How well do first-principles methods describe Li3TeH (Pm-3m)?

### Lattice constant a
| source | value | notes |
|---|---|---|
| r2SCAN meta-GGA | 4.181 Å | calculated |
| measured | 4.222 Å | cubic antiperovskite, 300 K, powder XRD |